First-principles data

crystal	space group	system	experiment	theory	result
Ga2AlAs2Sb	I-4m2	-	-	rSCAN	effective mass of electrons 0.06 m_e
GaAlN2	P4/nmm	lattice parameters set to ScAlN2 values	-	DFT-PBEsol	theoretical Eg (direct) 1.214 eV
cubic KZnF3	-	at 3 gigapascals	KZnF3 (Pm-3m) at ambient pressure: volume = 13.29 Å³/atom (diffraction)	DFT-r2SCAN	cell volume per atom 12.9 Å3/atom
cubic perovskite NaZnF3	-	-	-	DFT-PBEsol	mass per unit volume 3.789 g cm⁻³; mean nearest-neighbour distance 2.162 Å; a 3.994 Å; ⟨dNN⟩ (Na site, 12-fold coordination) 2.824 Å